First-principles data

Crystal; Symmetry; Case; Functional; Remark; Formation enthalpy [eV atom⁻¹]; expt.
trigonal Cd₅ZnSe₆ (cadmium zinc selenide); No. 164; -; PBEsol; -; -0.45; -
hexagonal Ca₃SeTe₂; No. 187; -; PBE; -; -1.68; -
trigonal ordered InSe₀.₇₅S₀.₂₅; No. 164; P-3m1 order with 17% unlike pairs; rev-vdW-DF2; -; -0.51; -
trigonal Ag₂AuCl₃ (silver gold chloride); No. 164; -; PET-OMAD-S (machine-learned potential); -; -0.19; -
hexagonal TlI (thallium iodide); No. 194; -; rev-vdW-DF2; -; -0.76; TlI (Cmcm): formation enthalpy -31.1 kcal/mol (298 K)
rhombohedral ReTe₂ (rhenium telluride); No. 160; -; LDA; doubtful: it includes the strain energy of another functional's geometry; 0.21; -
trigonal ordered CuIn₀.₅Al₀.₅O₂; No. 164; -; r²SCAN+D3(BJ); -; -1.70; -
HfSnSe₄ (hafnium tin selenide); -; atomically thin sheet; LDA; -; -0.73; -
monoclinic Cr₂F₅ (chromium fluoride); No. 15; -; r²SCAN; doubtful: it includes the strain energy of another functional's geometry; -2.92; -
orthorhombic GeNi₃Si; No. 63; -; LDA; doubtful: it includes the strain energy of another functional's geometry; -0.42; -
SnGeSSe; R3m; -; PBEsol; -; -0.34; -
hexagonal ordered NiSe₀.₅S₀.₅; No. 187; -; PET-OMat-S (machine-learned potential); -; -0.24; -
rhombohedral MnNiSe₂ (manganese nickel selenide); No. 160; -; MACE-MPA-0 (machine-learned potential); doubtful: it includes the strain energy of another functional's geometry; -0.36; -
Ga3Al2Sb5; Imm2; -; PET-MAD-S 1.6 (machine-learned potential); -; -0.24; -
hexagonal TaWSe₄ (tantalum tungsten selenide); No. 187; -; PET-OMat-S (machine-learned potential); doubtful: it includes the strain energy of another functional's geometry; -0.65; -
cubic Nb-Sn compound Nb₃Sn; No. 221; -; SCAN; -; -0.18; NbSn0.3333 (alloy, Pm-3n): formation enthalpy -21.59 kJ/mol (298 K, Knudsen effusion mass spectrometry at high temperature)
trigonal Ta₅HfC₆ (tantalum hafnium carbide); No. 164; -; PET-MAD-S 1.6 (machine-learned potential); -; -0.81; -
orthorhombic Al₃B₅N₈; No. 25; -; LDA; doubtful: it includes the strain energy of another functional's geometry; -1.07; -
monoclinic C₅Ge₂Si₅; No. 8; -; MACE-MPA-0 (machine-learned potential); doubtful: it relaxed to a cell whose proportions differ from the given one's by over 8%; 0.49; -
monoclinic Ge₂P₄Si; No. 11; -; rSCAN; doubtful: it includes the strain energy of another functional's geometry; 0.19; -
cubic Cr-Ga compound Cr₃Ga; No. 223; -; SevenNet-l3i5 (machine-learned potential); -; -0.11; formation enthalpy -47.1 kJ/mol (give or take 0.019, by high-temperature direct synthesis calorimetry)
tetragonal ordered Hf₀.₅Zr₀.₅Ge; No. 123; -; PBE; -; -0.67; -
rhombohedral ordered Mg₀.₅Cd₀.₅Se; No. 160; -; MACE-MPA-0 (machine-learned potential); -; -0.94; -
trigonal ordered Cd₀.₅Hg₀.₅S₀.₅Se₀.₅; No. 156; -; r²SCAN+D3(BJ); doubtful: it includes the strain energy of another functional's geometry; -0.51; -
cubic Ba₂NaRuO₆ (barium sodium ruthenium oxide); No. 225; -; r²SCAN; -; -2.03; -
trigonal Hg₃Se₂Te; No. 164; -; PET-OMat-S (machine-learned potential); -; -0.02; -
orthorhombic IPSn₂; No. 26; -; r²SCAN+rVV10; doubtful: it includes the strain energy of another functional's geometry; -0.08; -
tetragonal LaAgVO₄ (lanthanum silver vanadium oxide); No. 129; -; PBE+U; -; -2.48; -
tetragonal GeO₂Zn; No. 129; -; LDA; doubtful: it includes the strain energy of another functional's geometry; -1.28; -
trigonal HfZrVN₃ (hafnium zirconium vanadium nitride); No. 156; -; BLYP; doubtful: it includes the strain energy of another functional's geometry; -1.59; -
trigonal ordered InTe₀.₂₅Se₀.₂₅S₀.₅; No. 156; -; MACE-MPA-0+D3(BJ) (machine-learned potential); -; -0.47; -
monoclinic CdZnNb₂S₇ (cadmium zinc niobium sulfide); No. 5; -; MACE-MPA-0+D3(BJ) (machine-learned potential); -; -0.64; -